Calculated properties

1. molybdenum dioxide (MoO₂) [R3m, no. 160]: SevenNet-0+D3(BJ) (machine-learned potential) (remark: without LO-TO splitting) top optical phonon 780 cm⁻¹ [experiment: MoO2 (monoclinic, P21/c): highest zone-centre phonon = 740 cm⁻¹ (film, Raman spectroscopy)]
2. fcc gold, -1.5% uniaxial strain parallel to [001]: r²SCAN (remark: doubtful: the k-mesh, or the interpolation on it, may be too coarse) energy relative to the unstrained cell -0.629 meV/atom, uniaxial stress, positive in tension 0.179 GPa
3. In2Si2O7 [Fd-3m]: DD-RSH-CAM calculated band gap 5.2 eV
4. ScSbO₄ [P2₁/c, no. 14]: r²SCAN energy of formation -2.6 eV per atom
5. rhodium(III) bromide (RhBr₃) [C2/m, no. 12], at 1 gigapascals: LDA lowest optical phonon at the zone centre (negative if imaginary) 74.08 cm⁻¹
6. Ba2Ag [I4/mcm]: HSE bulk modulus 14 GPa
7. CrGeS₂ [R-3m, no. 166]: r²SCAN (remark: not the ground state) volume 20 Å³ per atom
8. yttrium oxyorthogermanate (Y₂GeO₅) [Cmc2₁, no. 36]: r²SCAN lowest optical phonon at the zone centre (negative if imaginary) 85.11 cm⁻¹, mean electronic relative permittivity 3.736, long-wavelength refractive index (mean over directions) 1.933 [experiment: Y2GeO5 (phase not stated): refractive index = 1.848]
9. LiAgB2Te4 [I-4]: r²SCAN calculated smallest direct gap 1.709 eV
10. delafossite silver aluminate [R-3m, no. 166], biaxially strained by +1.5% in the (10-10) plane: PBEsol on HSE06 bands + spin-orbit coupling electron mobility at 300 K (mean over directions) 113.8 cm²/(V s), electron mobility at 300 K (in the strained plane, on average) 137.7 cm²/(V s), electron mobility at 300 K (normal to the strained plane) 66.09 cm²/(V s), hole mobility at 300 K (mean over directions) 14.37 cm²/(V s), hole mobility at 300 K (in the strained plane, on average) 11.74 cm²/(V s), hole mobility at 300 K (normal to the strained plane) 19.64 cm²/(V s)
11. CdBeSSe [R3m, no. 160]: PET-MAD-S 1.6 (machine-learned potential) lowest optical phonon at the zone centre (negative if imaginary) 80.74 cm⁻¹, mean lattice thermal conductivity at 300 K 4.157 W/(m K), lattice thermal conductivity across the c axis at 300 K 3.495 W/(m K), lattice thermal conductivity along the c axis at 300 K 5.482 W/(m K), mean lattice thermal conductivity at 300 K with a single isotope of each element 4.267 W/(m K)
12. IrY₃Mg₃Si₂ [P-62m, no. 189]: PET-OMat-S (machine-learned potential) lowest optical phonon at the zone centre (negative if imaginary) 100.8 cm⁻¹